First-principles data

We ran r²SCAN on rutile-type zirconium(IV) oxide and found that its theoretical lowest direct bandgap is 4.150 eV. When ZrO2 (monoclinic, P21/c) is measured, the smallest direct gap is 5.3 eV (electron energy loss spectroscopy).
We ran PBE0@PBE on CuAu-ordered InGaP₂ (No. 115) and found that its theoretical lowest direct bandgap is 2.431 eV. Experimentally, Ga0.5In0.5P (alloy, F-43m) has a band gap of 1.9 eV (298 K, direct, disordered, lattice-matched to GaAs, spectroscopic ellipsometry).
We ran HSE06@PBE on Cs₃SbAsI₉ (No. 156) and found that its theoretical lowest direct bandgap is 2.093 eV.
When Zr2GeSiO8 (P3) (-0.75% uniaxial strain along [11-20]) is calculated with HSE06@PBE, the theoretical lowest direct bandgap is 6.297 eV.
We ran r²SCAN on delafossite-type copper tantalum nitride (uniaxial strain ε = -2% along [11̄00]) and found that its theoretical lowest direct bandgap is 0.910 eV.
We ran PBEsol on 2H-copper indium oxide ((112̄0)-plane biaxial strain: -1.6%) and found that its theoretical lowest direct bandgap is 0.804 eV.
We ran HSE06 on YSc₂InN₄ (No. 25) and found that its theoretical lowest direct bandgap is 1.820 eV.
When LaAgOSe (No. 156) is calculated with HSE06+D3(BJ), the theoretical lowest direct bandgap is 0.918 eV.
We ran PBE on NaAgH₂S₂ (No. 49) and found that its theoretical lowest direct bandgap is 1.965 eV.
We ran PBE on Cd₂AlNbS₆ (No. 146) ((112̄0)-plane biaxial strain: +1.5%) and found that its theoretical lowest direct bandgap is 1.011 eV.
We ran GW (G0W0 from PBE) on ZnHF (F-43m) and found that its theoretical lowest direct bandgap is 3.220 eV.
When cubic aluminium nitride (No. 216) ((111)-plane biaxial strain: +2%) is calculated with LDA, the theoretical lowest direct bandgap is 3.720 eV. Experiment gives AlN (F-43m) a smallest direct gap of 5.93 eV (film, spectroscopic ellipsometry).